Task: estimate the HSE06 result for δ-SnAu (P63/mmc) (ε_[1-100] = +1%, uniaxial).
Answer: average volume per atom 23.0 Å³/atom
Experimentally, unstrained SnAu (P63/mmc) has a volume of 22.35 Å³/atom (diffraction).

Task: estimate the rMS-RPBEl result for ordered AlAs0.5Sb0.5 (P4/nmm).
Answer: average volume per atom 20.6 Å³/atom

Task: estimate the PBEsol+D3 result for SnCaKRbO4 (P2/m) ((001) biaxial strain, ε = +3%).
Answer: average volume per atom 15.6 Å³/atom

Task: estimate the LDA result for cubic indium(III) phosphide (F-43m) ((110) biaxial strain, ε = -1%).
Answer: average volume per atom 24.6 Å³/atom
As measured, unstrained InP (F-43m) has a volume of 25.41 Å³/atom (diffraction).

Task: estimate the r2SCAN result for TiV5Sn2 (P-4m2).
Answer: average volume per atom 15.5 Å³/atom

Q: What does HSE06 give for Al2La2Se (C2/m)?
A: The average volume per atom is 26.6 Å³/atom.

Task: estimate the PET-MAD-S 1.6 (machine-learned potential) result for Nb (Im-3m) (-0.75% uniaxial strain along [001]).
Answer: average volume per atom 18.2 Å³/atom
In experiments on unstrained Nb (Im-3m), the volume is 18.56 Å³/atom (diffraction).

Task: estimate the PBEsol result for IrCoLuGe2 (I-4m2) ((001) biaxial strain, ε = +1.5%).
Answer: average volume per atom 16.3 Å³/atom

Q: What does r2SCAN+rVV10 give for Sc2Se (P63/mmc)?
A: The average volume per atom is 22.8 Å³/atom.

Task: estimate the r2SCAN+SOC result for GaAl3C2O2 (Fmm2).
Answer: average volume per atom 11.4 Å³/atom

Q: What does SevenNet-l3i5 (machine-learned potential) give for Ti3Pb2O8 (C2/m)?
A: The average volume per atom is 14.2 Å³/atom.

Task: estimate the r2SCAN result for InAuTi (F-43m) ((001) biaxial strain, ε = +1%).
Answer: average volume per atom 21.0 Å³/atom

Task: estimate the HISS result for Ga2FeTe4 (P-42m) (ε_[001] = -1.2%, uniaxial) (remark: not the ground state).
Answer: average volume per atom 30.6 Å³/atom

Q: What does PBEsol give for LaLuTa2O8 (C2)?
A: The average volume per atom is 12.6 Å³/atom.

Q: What does HSE06 give for GaIn2Cd3Sb3S3 (Cm)?
A: The average volume per atom is 29.4 Å³/atom.

Task: estimate the vdW-DF-C09 result for ordered InAs0.8Sb0.2 (R3m).
Answer: average volume per atom 30.1 Å³/atom

Q: What does HSE06 give for GaSiO3 (P-31m)?
A: The average volume per atom is 11.5 Å³/atom.

Task: estimate the r2SCAN result for RaLi4Sb2 (R-3m) ((0001) biaxial strain, ε = +0.5%).
Answer: average volume per atom 26.0 Å³/atom

Q: What does r2SCAN give for AuPd2Sr (R-3m)?
A: The average volume per atom is 22.8 Å³/atom.

Q: What does PET-OMAD-S (machine-learned potential) give for ordered In0.5Ga0.5S (I4/mcm)?
A: The average volume per atom is 22.1 Å³/atom.

Q: What does LDA give for hcp elemental silver?
A: The average volume per atom is 16.1 Å³/atom.
As measured, it has a volume of 17.81 Å³/atom (diffraction).

Q: What does PET-OMAD-S (machine-learned potential) give for ordered Hg0.2Zn0.8Te (Imm2)?
A: The average volume per atom is 29.2 Å³/atom.

Task: estimate the AM05 result for RhTiZr2 (P4/mmm).
Answer: average volume per atom 18.2 Å³/atom

Task: estimate the HISS result for BiCd2YO6 (R3).
Answer: average volume per atom 13.6 Å³/atom